{"formula": "NiAg₂Ge₂O₆", "sg": "Fdd2, No. 43", "xc": "r2SCAN meta-GGA", "net magnetic moment μ [Bohr magnetons per atom]": 0.18}
{"formula": "cubic barium fluoride", "sg": "Fm-3m, No. 225", "measured": "static permittivity 7.34 (temperature doubtful, printed as about 20 K)", "xc": "DFT (PBE)", "ε_s": 8.8}
{"formula": "Cs₄RhAgC₄ (cesium rhodium silver carbide)", "sg": "P-3m1, No. 164", "xc": "DFT (PBE)", "electron effective mass m* [mₑ]": 0.52}
{"formula": "InP (indium(III) phosphide)", "case": "-3% uniaxial strain parallel to [110]", "measured": "unstrained InP (F-43m): volume 25.41 Å³/atom (diffraction)", "xc": "GFN1-xTB (tight binding)", "volume per atom [A^3/atom]": 26.4}